[PBEsol] HfTi2N3 in P-3m1, -0.8% biaxial strain in the (11-20) plane: mean atomic volume = 10 Å^3/atom
[PBE] hcp Ta in P63/mmc: mean atomic volume = 19 Å^3/atom; vs experiment: Ta (P-421m): volume = 18.41 Å³/atom (diffraction)
[GFN1-xTB (tight binding)] Mo3 S8 W1 in Imm2, +1% biaxial strain parallel to (010) (remark: doubtful: it relaxed to a cell whose proportions differ from the given one's by over 8%): mean atomic volume = 18 Å^3/atom
[PET-OMat-S (machine-learned potential)] Al1 Ga2 P3 in P3m1, [1-100] axis strained uniaxially by -1.2%: mean atomic volume = 21 Å^3/atom
[PET-OMat-S (machine-learned potential)] Nb2 O5 in Pmmn: mean atomic volume = 15 Å^3/atom; vs experiment: Nb2 O5 (C2/c): volume = 11.91 Å³/atom (diffraction)
[PBE] ErCo6Al6 in Immm: mean atomic volume = 13 Å^3/atom
[r2SCAN+rVV10] Br2 Pb1 in P-3m1: mean atomic volume = 35 Å^3/atom; vs experiment: Br2 Pb1 (Pnma): volume = 30.34 Å³/atom (diffraction)
[MACE-MPA-0 (machine-learned potential)] Fe1 Ni1 Ru2 in C2/m, -1.2% biaxial strain parallel to (001): mean atomic volume = 13 Å^3/atom
[LDA] Hf1 P2 Sr1 in R-3m: mean atomic volume = 21 Å^3/atom
[MACE-MPA-0+D3(BJ) (machine-learned potential)] Mo2 O11 V2 in R-3m, [0001] axis strained uniaxially by -1.5%: mean atomic volume = 15 Å^3/atom
[PBE] Fe1 Mn1 Ni2 in I-4m2: mean atomic volume = 12 Å^3/atom
[PBEsol] SnSiGe2 in I-42d: mean atomic volume = 24 Å^3/atom
[PBE] Cu1 O8 W2 Zn1 in P2: mean atomic volume = 11 Å^3/atom
[PBE] TiTaW2N4 in P3m1, at 6 GPa: mean atomic volume = 12 Å^3/atom
[PBE+D3] As1 Ga4 P3 in P-4m2, -2.4% biaxial strain parallel to (001): mean atomic volume = 21 Å^3/atom
[PBEsol] GeWO5 in I4mm, at 20 GPa: mean atomic volume = 14 Å^3/atom
[PET-OMAD-S+D3(BJ) (machine-learned potential)] Mg7 O8 Zn1 in Cmmm, [100] axis strained uniaxially by -2.25%: mean atomic volume = 9 Å^3/atom
[r2SCAN+SOC] As4 Sn3 in P-43m: mean atomic volume = 28 Å^3/atom
[PBEsol] In5As4Sb in R3m: mean atomic volume = 30 Å^3/atom
[PBEsol] Ge5 N8 Sn1 in Pm, +1.2% biaxial strain parallel to (001): mean atomic volume = 13 Å^3/atom
[PBE] A15 V3Pb: mean atomic volume = 16 Å^3/atom; vs experiment: volume = 15.04 Å³/atom (diffraction)
[MACE-MPA-0 (machine-learned potential)] Ir1 O8 Ru3 in Cmmm, -1% biaxial strain parallel to (010): mean atomic volume = 11 Å^3/atom
[PBEsol+D4] InGa2As3 in P3m1, -0.8% biaxial strain in the (10-10) plane: mean atomic volume = 24 Å^3/atom
[PBE] Co4 Hf4 Si7 in I4/mmm, +1% biaxial strain parallel to (001): mean atomic volume = 14 Å^3/atom
[PBEsol] BaSrTi2O6 in Fm-3m: mean atomic volume = 12 Å^3/atom
[PBE] α-MnAs: mean atomic volume = 16 Å^3/atom; vs experiment: MnAs (Pnma): volume = 16.73 Å³/atom (diffraction)
[LDA] Sn2Si3C4Ge in R3m, -0.5% biaxial strain in the (0001) plane: mean atomic volume = 14 Å^3/atom
[PBEsol] Ge1 Ni2 Ru1 in Fm-3m: mean atomic volume = 12 Å^3/atom
[PBEsol] Al1 Ga2 In1 O6 in R3, [0001] axis strained uniaxially by -1.5%: mean atomic volume = 10 Å^3/atom
[PBE+U] Gd4Ni3C5 in C2/m: mean atomic volume = 15 Å^3/atom
[PET-OMat-S (machine-learned potential)] tetragonal HfO2, [001] axis strained uniaxially by +0.5%: mean atomic volume = 11 Å^3/atom; vs experiment: unstrained HfO2 (P21/c): volume = 11.53 Å³/atom (diffraction)
[MACE-MPA-0+D3(BJ) (machine-learned potential)] MgPbZnS3 in Imm2, at 2 GPa: mean atomic volume = 19 Å^3/atom